Simulation summary

Q: What does PET-OMat-S (machine-learned potential) give for RuNi2Pt2Pd (space group P4/mmm)?
A: The ΔEf is 0.00 eV atom⁻¹.

Task: estimate the rev-vdW-DF2 result for monoclinic WMoSn2Pt2S12 (space group C2).
Answer: ΔEf -0.49 eV atom⁻¹

Q: What does WC give for rhombohedral Ru4VSc3 (space group R-3m) (remark: doubtful: it includes the strain energy of another functional's geometry)?
A: The ΔEf is -0.53 eV atom⁻¹.

Q: What does vdW-DF-cx give for rhombohedral Cd3Sn2S3Se2 (space group R3m) (remark: doubtful: it includes the strain energy of another functional's geometry)?
A: The ΔEf is -0.49 eV atom⁻¹.

Q: What does DFT (r2SCAN) give for tetragonal In3KSb2Te2 (space group P-4m2)?
A: The ΔEf is -0.50 eV atom⁻¹.

Q: What does DFT (r2SCAN) give for monoclinic Mg5S3Se2 (space group Cm)?
A: The ΔEf is -1.57 eV atom⁻¹.

Task: estimate the hybrid DFT (HSE06) result for monoclinic CdCu2SiSe3Te (space group Cm).
Answer: ΔEf -0.47 eV atom⁻¹

Q: What does r²SCAN+SOC give for monoclinic MgBa5 (space group C2/m)?
A: The ΔEf is 0.02 eV atom⁻¹.

Q: What does PET-OMat-S (machine-learned potential) give for monoclinic Al6NbTi (space group C2/m)?
A: The ΔEf is -0.41 eV atom⁻¹.

Q: What does DFT-PBEsol give for tetragonal Li4CaSr5 (space group P4/mmm)?
A: The ΔEf is 0.02 eV atom⁻¹.

Q: What does DFT (r2SCAN) give for SrGeZnSb2 (space group Cmc21)?
A: The ΔEf is -0.41 eV atom⁻¹.

Task: estimate the hybrid DFT (HSE06) result for cubic PbAu2 (space group Fm-3m).
Answer: ΔEf 0.22 eV atom⁻¹
In the lab, PbAu2 (Fd-3m) shows a formation enthalpy of -9.3 kJ/mol (298 K, drop solution calorimetry in liquid lead).

Q: What does SG4 give for rhombohedral Zn2STe (space group R3m) (remark: doubtful: it includes the strain energy of another functional's geometry)?
A: The ΔEf is -0.47 eV atom⁻¹.

Q: What does RPA@r²SCAN give for tetragonal MoNb5 (space group P4/mmm)?
A: The ΔEf is -0.03 eV atom⁻¹.

Task: estimate the WC result for Hg3PI3 (space group Pm) (remark: doubtful: it includes the strain energy of another functional's geometry).
Answer: ΔEf -0.31 eV atom⁻¹

Q: What does rVV10 give for WMo3SSe7 (space group P3m1)?
A: The ΔEf is -0.60 eV atom⁻¹.

Q: What does DFT-PBEsol give for orthorhombic LaAsS (space group Pnma)?
A: The ΔEf is -1.71 eV atom⁻¹.

Task: estimate the DFT (r2SCAN) result for tetragonal GaNa3I4 (space group I4/mmm).
Answer: ΔEf -1.30 eV atom⁻¹

Q: What does DFT (r2SCAN) give for cubic MnWVGe (space group F-43m) (remark: not the ground state; doubtful)?
A: The ΔEf is 0.17 eV atom⁻¹.

Q: What does DFT (LDA) give for monoclinic VMo4STe9 (space group Cm) (remark: doubtful: it includes the strain energy of another functional's geometry)?
A: The ΔEf is -0.28 eV atom⁻¹.

Q: What does DFT-PBEsol give for Tl2CdTe2 (space group P21/m)?
A: The ΔEf is -0.18 eV atom⁻¹.

Task: estimate the hybrid DFT (HSE06) result for cubic Pb3SrPo4 (space group Pm-3m).
Answer: ΔEf -0.68 eV atom⁻¹

Task: estimate the PBEsol+D3 result for orthorhombic Al8P7As (space group Fmm2) (remark: doubtful: it includes the strain energy of another functional's geometry).
Answer: ΔEf -0.55 eV atom⁻¹

Q: What does revTPSS give for tetragonal La3GeN2 (space group I4/mmm) (remark: doubtful: it includes the strain energy of another functional's geometry)?
A: The ΔEf is -1.02 eV atom⁻¹.